formula, space group, case, functional, remark, result, measured
lithium stannate, C2/m, -, HSE, -, theoretical band-gap energy 5.1 eV, -
AsGeK, R3m, -, r²SCAN+rVV10, -, volume per atom 27 Å3/atom, -
BBeTc2, Amm2, -, r²SCAN, -, magnetic moment per atom 0.0 μB per atom, -
Tm2Zn17, R-3m, -, "r²SCAN, at 300 K with vibrations", -, r2SCAN volume at 300 K including vibrational effects 15.49 Å3/atom, volume = 15.91 Å³/atom (diffraction)
RbCl3, P212121, -, r²SCAN+rVV10, -, pressure dependence of the mean index of refraction d⟨n⟩/dP 50.15 10⁻³ per GPa; maximum stress-optic constant C 93 per TPa; highest AO figure of merit for longitudinal acoustic waves 100.27 10⁻¹⁵ s³/kg; largest Brillouin scattering figure of merit n⁷p²/ρv 1408.7 10⁻⁹ m² s/kg, -
AgBi2K4Pb, Pma2, -, r²SCAN+rVV10, -, ratio of the highest to the intermediate plasma energy ħω_p 2.9, -
YScAl2C2O2, R-3m, -, r²SCAN, -, "electronic contribution to the dielectric constant 8.28; lowest optic-mode frequency ω_opt,min 122 cm⁻¹; highest zone-centre vibrational frequency including the LO shift 762 cm⁻¹; maximum refractive index n over all polarization directions 2.98; largest principal Born effective charge of Sc 5.65 e", -
AlF6LiRb2, Fm-3m, -, GGA-PBEsol, without LO-TO splitting, highest phonon wavenumber at q = 0 (without LO–TO splitting) 532 cm⁻¹, -
potassium cyanate, R3m, -, DFT-LDA, -, formation energy per atom -1.1 eV per atom, -
B2Co3Tm, P6/mmm, -, r²SCAN, 4f moments left out, magnetic moment per atom 0.0 μB per atom, -
B2In2Mg3, P-6m2, -, r²SCAN, -, magnetic moment per atom 0.0 μB per atom, -
AlCdZr3, Cmmm, -, r²SCAN, -, volume per atom 21 Å3/atom, -
H8MnY, Fm-3m, -, GGA-PBEsol, -, crystallographic density D_x 4.08 g/cc; N(E_F) 0.24 per eV per atom, -
PtSr, Pm-3m, -, r²SCAN, -, formation energy per atom -0.8 eV per atom, -
ordered As2Te1.5S1.5, P2_1, -, r²SCAN+rVV10, without LO-TO splitting, highest phonon wavenumber at q = 0 (without LO–TO splitting) 368 cm⁻¹, -
SrTl, Pm-3m, -, r²SCAN, -, spectral width of the transparent region above the lowest plasmon frequency 0.00 eV; hyperbolic bandwidth 0.00 eV; C*_ab 16; L* colour parameter 79; CIELAB red–green component 16; b* value -3, -
KHg2, Imma, -, GGA-PBEsol, -, resistivity of a square wire of width 8 nm at 300 K 58.2 μΩ·cm, -
RhSi3Th2, Imm2, -, GGA-PBEsol, -, temperature coefficient of resistivity (TCR) due to electron-phonon scattering at 300 K 0.37 % per K, -
KVO3·H2O, P1, -, HSE, -, theoretical direct band gap 4.71 eV, -
B2LiO6Ta, R-3, -, r²SCAN, -, crystallographic density D_x 5.15 g/cc; energy relative to the most stable decomposition products 61 meV/atom; atomization energy per atom 6.62 eV per atom, -
NbPZr, P-62m, -, r²SCAN, -, volume per atom 17 Å3/atom, NbPZr (Pnma): volume = 17.08 Å³/atom (diffraction)
gallium monoxide, Cmc2_1, -, r²SCAN+rVV10, -, theoretical Kane energy parameter of the lowest vertical band-to-band transition 4.57 eV, -
L12 Al3Mg, -, -, anisotropic Eliashberg theory in PBEsol, -, T_c (aniso. Eliashberg) 0.4 K, -
Ca2H4Ru, I4/mmm, "temperature: 600, bands: hse06, doping: 21", "Boltzmann transport with scattering in proportion to the density of states (r²SCAN's bands fitted to HSE06's, with spin-orbit coupling)", -, Seebeck coefficient at 600 K and a hole concentration of 10²¹ cm⁻³ with a scattering rate proportional to the density of states -104 μV K⁻¹, -